DFT results

| Compound | Symmetry | System | Method | Result | experiment |
|---|---|---|---|---|---|
| intermetallic LiHfPdIn | F-43m | - | SevenNet-l3i5 (machine-learned potential) | Hill-averaged shear modulus GH 28.31 GPa; Young's modulus (Voigt–Reuss–Hill average) 77.65 GPa; elastic stiffness c11 120.0 GPa; elastic stiffness c12 91.06 GPa; elastic stiffness c44 44.27 GPa; Hill-averaged Poisson ratio 0.371 | - |
| Cu2InGaS4 | I-4 | - | DFT-PBEsol | minimum optical phonon frequency ω_min at the Γ point (imaginary modes negative) 76.05 cm-1; average lattice thermal conductivity at 300 K 10.08 W m⁻¹ K⁻¹; in-plane (⊥ c) lattice thermal conductivity at 300 K 10.05 W m⁻¹ K⁻¹; κL along the c axis at 300 K 10.14 W m⁻¹ K⁻¹; direction-averaged lattice contribution to the thermal conductivity at 300 K with every element isotopically pure 10.14 W m⁻¹ K⁻¹ | - |
| C6Ge5Pb3 | Cm | - | DFT-r2SCAN | d_avg (Pb site to first-shell neighbours) 2.747 Å | - |
| intermetallic RhNi2Sn | P4/mmm | - | DFT-PBEsol | longitudinal sound speed in the polycrystalline material 5.455 km/s; polycrystalline shear wave velocity 2.833 km/s; θD from elastic constants 397.9 K | - |
| intermetallic SrCa2LaRu | P4/mmm | - | MS-B86bl | atomic volume 37 Å3/atom | - |
| MnP-type nickel germanide | - | - | DFT-PBEsol | atomic volume 13 Å3/atom | volume 13.40 Å³/atom (diffraction) |
| CsILi2Te | I4mm | - | PET-OMAD-S (machine-learned potential) | E_f -1.2 eV per atom | - |
| Cd3S3TeZn | P3m1 | +3% equibiaxial strain in (0001) | DFT (LDA) | atomic volume 26 Å3/atom | - |
| intermetallic Ba3Mg2Cu2Bi4 | P-3m1 | - | DFT-PBEsol | E_f -0.6 eV per atom | - |
| stannite copper zinc germanium sulfide | - | - | DFT-r2SCAN | atomic volume 19 Å3/atom | - |
| AsGaInSb | P3m1 | - | PET-OMat-S (machine-learned potential) | E_f -0.2 eV per atom | - |
| MgAs2O6 | P-31m | - | rev-vdW-DF2 | atomic volume 10 Å3/atom | - |
| ordered Sn0.5Ge2.5N4 | F-43m | -0.8% equibiaxial strain in (001) | r²SCAN+SOC | theoretical lowest direct bandgap 2.312 eV | - |
| CsRbIn2I4 | C2 | - | PET-OMat-S (machine-learned potential) | polycrystalline shear wave velocity 0.967 km/s; θD from elastic constants 85.90 K | - |
| iron nickel phosphide (FeNiP) | P-62m | - | AM05+SOC | density of states within about 0.2 eV of the Fermi energy 0.716 states/eV per atom; maximum spin magnetic moment on a single atom 1.430 μB; largest orbital moment magnitude on any atom 0.029 μB | - |
| ordered In0.2Al0.8P | I-4 | - | DFT-HSE06 | theoretical lowest direct bandgap 2.815 eV | - |
| copper zirconium telluride (Cu4ZrTe4) | I-42m | - | DFT-PBEsol | elastic stiffness c13 47.97 GPa; elastic stiffness c33 101.1 GPa; elastic stiffness c44 32.39 GPa; Hill-averaged Poisson ratio 0.294; longitudinal sound speed in the polycrystalline material 3.916 km/s; polycrystalline shear wave velocity 2.114 km/s | - |
| intermetallic Sc2ZnGa | Fm-3m | - | DFT-r2SCAN | crystal density 5.057 g/cm^3; average distance from each atom to its closest neighbor 2.884 Å; lattice constant a 6.661 Å; average nearest-neighbor distance at the 8-coordinate Ga site 2.884 Å | - |
| lutetium carbide (LuC8) | P6/mmm | fixed LaC8 cell | DFT-HSE06 | density of states within about 0.2 eV of the Fermi energy 0.218 states/eV per atom | - |
| ordered Sn0.25Ge0.75O | P1 | - | r²SCAN+rVV10 | crystal density 5.064 g/cm^3; average distance from each atom to its closest neighbor 1.936 Å; lattice constant a 4.809 Å; lattice parameter b 5.115 Å; unit cell dimension c 5.348 Å; average bond length from Ge to its 3 closest atoms 1.923 Å | - |
| CoOTe | P4/nmm | - | LDA+U | magnetic moment 1.0 Bohr magnetons per atom | - |
| intermetallic Ti4RuCu | P4/mmm | - | r²SCAN+SOC | atomic volume 15 Å3/atom | - |
| C3GaNSi3 | Pm | - | DFT-HSE06 | theoretical lowest direct bandgap 4.220 eV | - |
| intermetallic NbV3Ni8 | Immm | +1% biaxial strain parallel to (001), zero out-of-plane strain | DFT-HSE06 | theoretical energy band gap 0.0 eV | - |